Compound; Symmetry; System; measured; Functional; Incompressibility [GPa]
Al2Cu3Co3; Amm2; -; -; PET-OMat-S (machine-learned potential); 151
SnAlNb4; I422; -; -; hybrid DFT (HSE06); 164
BiTi2Sc2Sb; Cmcm; -; -; DFT (PBEsol); 94
Pb2Rb2AsP; R3m; -; -; SevenNet-l3i5 (machine-learned potential); 20
Ni5Co4Mo3; P4/mmm; -; -; MACE-MPA-0 (machine-learned potential); 203
Mg2BeCd2HgSe6; Pm; -; -; PET-OMat-S (machine-learned potential); 47
RhCs2Br5; P4/mmm; -; -; SevenNet-0 (machine-learned potential); 9
D022 TiAl3; I4/mmm; -; bulk modulus = 97 GPa (ultrasonic pulse echo); DFT (r2SCAN); 115
Al8IrCu3; Pm-3m; -; -; PET-OMat-S (machine-learned potential); 102
ZrNAt; Pmmn; -; -; PET-MAD-S 1.6+D3(BJ) (machine-learned potential); 42
Rb2TeCl4I2; I4/m; on the lattice of Cs2TeCl4I2; -; PET-OMat-S (machine-learned potential); 3
Ga6AlN3As4; R3m; -; -; PET-OMat-S (machine-learned potential); 79